Simulation summary

Within r²SCAN, hexagonal iron germanide (remark: without LO-TO splitting) is found to have a highest Γ-point phonon frequency of 298 cm^-1. In experiments on FeGe (cubic B20, P213), the highest zone-centre phonon is 290 cm⁻¹ (single crystal, far-infrared reflectivity).